Lattice constant c, by material and method

### pyrargyrite (Ag3SbS3) (R3c)
| source | value | notes |
|---|---|---|
| DFT-PBE | 9.613 Å | calculated |
| hybrid DFT (HSE06) | 9.547 Å | calculated |
| DFT (r2SCAN) | 9.285 Å | calculated |
| expt. | 8.718 Å | 299 K, powder XRD |
| expt. | 8.698 Å | 298 K |

### Fe5B2Si (I4/mcm)
| source | value | notes |
|---|---|---|
| DFT-PBE | 10.3 Å | calculated |
| DFT-PBEsol | 10.17 Å | calculated |
| DFT (r2SCAN) | 10.26 Å | calculated |
| DFT (LDA) | 9.888 Å | calculated |
| expt. | 10.32 Å | Cr5B3 type |
| expt. | 10.336 Å | tetragonal Cr5B3 type, 300 K, powder XRD |
| expt. | 10.339 Å | tetragonal Cr5B3 type, 20 K, powder XRD |

### Rb4OBr2 (I4/mmm)
| source | value | notes |
|---|---|---|
| hybrid DFT (HSE06) | 17.38 Å | calculated |
| expt. | 17.25 Å | diffraction |

### BaAlGe (P-6m2)
| source | value | notes |
|---|---|---|
| DFT-PBE | 5.17 Å | calculated |
| DFT-PBEsol | 5.066 Å | calculated |
| DFT (r2SCAN) | 5.207 Å | calculated |
| expt. | 5.14 Å | experimental lattice constant quoted from Evans et al. |

### Fe3TlTe3 (P63/m)
| source | value | notes |
|---|---|---|
| DFT-PBEsol | 4.146 Å | calculated |
| DFT-PBE | 4.249 Å | calculated |
| expt. | 4.223 Å | diffraction |

### rhombohedral LaOF (R-3m)
| source | value | notes |
|---|---|---|
| DFT-PBE | 20.35 Å | calculated |
| DFT-PBEsol | 20.05 Å | calculated |
| DFT (r2SCAN) | 20.22 Å | calculated |
| rVV10 | 20.34 Å | calculated |
| expt. | 20.038 Å | γ |
| expt. | 20.21 Å | - |

### LuOs2Si2 (I4/mmm)
| source | value | notes |
|---|---|---|
| DFT-PBE | 9.583 Å | calculated |
| DFT (r2SCAN) | 9.47 Å | calculated |
| DFT-PBEsol | 9.536 Å | calculated |
| expt. | 9.573 Å | - |

### ThBi2 (P4/nmm)
| source | value | notes |
|---|---|---|
| DFT (r2SCAN) | 9.374 Å | calculated |
| expt. | 9.308 Å | C38 (Cu2Sb type) |